Simulation summary

[r2SCAN] CsCuZnTe₂ (I4̄m2, no. 119): ρ = 5.71 g/cc, crystal binding energy relative to isolated atoms = 2.79 eV per atom
[r2SCAN+rVV10] Mg₂SeS (P6̄m2, no. 187): ρ = 3.50 g/cc, ΔE vs. competing phases = 38 meV/atom, crystal binding energy relative to isolated atoms = 3.90 eV per atom
[r2SCAN+rVV10] In₄SiTe₄ (Pa3̄, no. 205): total magnetic moment per atom = 0.00 Bohr magnetons per atom
[HSE06] GeB4O7 (Pmn21): calculated smallest direct gap = 6.23 eV, calculated band gap including spin-orbit coupling = 5.56 eV, ρ = 3.82 g/cc, ΔE vs. competing phases = 39 meV/atom
[r2SCAN+rVV10] CsHf₃Sb₂ (P3̄m1, no. 164): ΔEf = -0.41 eV per atom
[r2SCAN+rVV10] (0001) PrOs₂ surface (P6₃/mmc, no. 194): WF = 2.54 eV
[r2SCAN] In2Sn2O7 (Fd-3m), (331) surface: γ_surf = 1.24 J m⁻²
[GW (G₀W₀@r2SCAN)] Sr₂WO₅ (Pnma, no. 62), start: r²SCAN: calculated VBM–CBM gap = 4.98 eV; vs expt.: Sr2WO5 (Pna21): band gap 4.0 eV (powder, UV-vis diffuse reflectance)
[r2SCAN+rVV10] (101) K₂PdHg₂ surface (Cmce, no. 64): γ_surf = 0.44 J m⁻²
[r2SCAN+rVV10] In2SnTe (I-42d): total magnetic moment per atom = 0.00 Bohr magnetons per atom
[HSE06] C51S (R3): volume per atom = 5.8 A^3/atom
[r2SCAN+rVV10] (202̄1) Sr₂Y₃Pd₉P₇ surface (P6̄, no. 174): γ_surf = 1.40 J m⁻²
[LDA] TiNbB₄ (Pmmm, no. 47): total magnetic moment per atom = 0.00 Bohr magnetons per atom
[r2SCAN] LiIrPd3Zn3 (R-3m), (10-11) surface: γ_surf = 1.56 J m⁻²
[r2SCAN] (011) Ti₂O₃F₂ surface (Cmmm, no. 65): γ_surf = 0.76 J m⁻²
[r2SCAN] Np4CN3 (P4/mmm): ρ = 13.51 g/cc, crystal binding energy relative to isolated atoms = 6.15 eV per atom